PBEsol predicts that tetragonal Y<sub>3</sub>PSb<sub>2</sub> in I4/mmm has a V/N of 26.4 Å3/atom. PET-OMat-S (machine-learned potential) gives rhombohedral CsTbS<sub>2</sub> in R-3m a V/N of 29.7 Å3/atom. PBEsol gives tetragonal TiFe<sub>2</sub>Ga in P4/mmm a V/N of 12.0 Å3/atom. When TiFe2Ga (Fm-3m) is measured, the volume is 12.54 Å³/atom (diffraction). MACE-MPA-0 (machine-learned potential) gives hexagonal DyH<sub>3</sub> in P6<sub>3</sub>/mmc a V/N of 9.5 Å3/atom. PET-OMAD-S (machine-learned potential) predicts that hexagonal BaSi<sub>2</sub> in P6/mmm has a V/N of 24.4 Å3/atom. Measurements on BaSi2 (P6/mmm) find a volume of 26.87 Å³/atom (diffraction). SevenNet-l3i5 (machine-learned potential) predicts that orthorhombic ordered Hf<sub>0.5</sub>Ti<sub>0.5</sub>Ir in Pmma (2/2 superlattice) has a V/N of 16.4 Å3/atom. rev-vdW-DF2 predicts that orthorhombic TiCl<sub>2</sub>I<sub>2</sub> in Cmmm has a V/N of 29.5 Å3/atom. PBEsol predicts that Li2LaYCu4P4 in P-3m1 (1 + 1 superlattice) has a V/N of 15.0 Å3/atom. PBEsol predicts that hexagonal Ti<sub>2</sub>GaO in P6<sub>3</sub>/mmc has a V/N of 12.5 Å3/atom. HSE12s gives tetragonal La<sub>2</sub>Lu<sub>2</sub>Si<sub>2</sub>O in I4/mmm a V/N of 23.2 Å3/atom. AM05 gives rock-salt CaO in Fm-3m a V/N of 13.7 Å3/atom. In experiments on it, the volume is 13.95 Å³/atom (298 K, diffraction). r2SCAN gives Cr3Si in Pm-3n a V/N of 11.2 Å3/atom. Experiment gives Cr3Si (Pm-3n) a volume of 11.81 Å³/atom (diffraction). SCAN+rVV10 predicts that 1T-CrTe<sub>2</sub> in P-3m1 has a V/N of 25.8 Å3/atom. HSE06 predicts that tetragonal Mn<sub>2</sub>FeIr<sub>2</sub>CoGa<sub>2</sub> in P-4m2 has a V/N of 13.8 Å3/atom. PBEsol gives orthorhombic ScCu<sub>2</sub> in Imma a V/N of 15.0 Å3/atom. PBEsol gives tetragonal W<sub>8</sub>CoNi in P4/m (1/1 superlattice) a V/N of 14.8 Å3/atom. r2SCAN predicts that tetragonal SrMg<sub>2</sub>SnGe in I4mm (1/1 superlattice) has a V/N of 25.7 Å3/atom. EAM (force field) gives Co3Ni in P4/mmm a V/N of 11.1 Å3/atom. rVV10 predicts that monoclinic ordered Si<sub>0.5</sub>Ge<sub>0.5</sub>S<sub>2</sub> in P2<sub>1</sub> has a V/N of 23.9 Å3/atom. SevenNet-l3i5 (machine-learned potential) gives V2RuPt in Pmmm (1 + 1 superlattice) a V/N of 14.0 Å3/atom. r2SCAN gives Ni2Zn2Ge in P-3m1 a V/N of 13.4 Å3/atom. PBEsol gives cubic Pb<sub>3</sub>SnO in Pm-3m a V/N of 25.0 Å3/atom. r2SCAN predicts that tetragonal YbNi<sub>2</sub>As<sub>2</sub> in I4/mmm has a V/N of 15.9 Å3/atom. PBEsol predicts that monoclinic LaYAs<sub>2</sub>Te<sub>2</sub> in P2<sub>1</sub>/m (2/2 superlattice) has a V/N of 26.0 Å3/atom.